Computed values

compound & space group & system & functional & volume [Å³/atom] & measured \\
\hline
TaWS4 & P-6m2 & +3% biaxial strain in the (0001) plane & r2SCAN+D3(BJ) & 20 & - \\
HfSnW$_2$N$_4$O$_4$ & No. 8 & - & DFT (PBEsol) & 14 & - \\
La$_2$ScYO$_6$ (lanthanum scandium yttrium oxide) & No. 123 & - & DFT-LDA & 14 & - \\
simple cubic Sb & - & under 8 GPa pressure & PBE+D3(BJ) & 26 & Sb (Pm-3m) at ambient pressure: volume 31.55 Å³/atom (diffraction) \\
TaNb2N3 & Immm & - & DFT (PBEsol) & 11 & - \\
Ca$_4$SbNbS$_8$ & No. 12 & - & DFT (r2SCAN) & 25 & - \\
MoReSe$_4$ (molybdenum rhenium selenide) & No. 187 & under 4.5 GPa pressure & r2SCAN+D3(BJ) & 19 & - \\
rocksalt SrO & - & under 6 GPa pressure & rigid-ion Morse (force field) & 16 & SrO (Fm-3m) at ambient pressure: volume 17.19 Å³/atom (298 K, diffraction) \\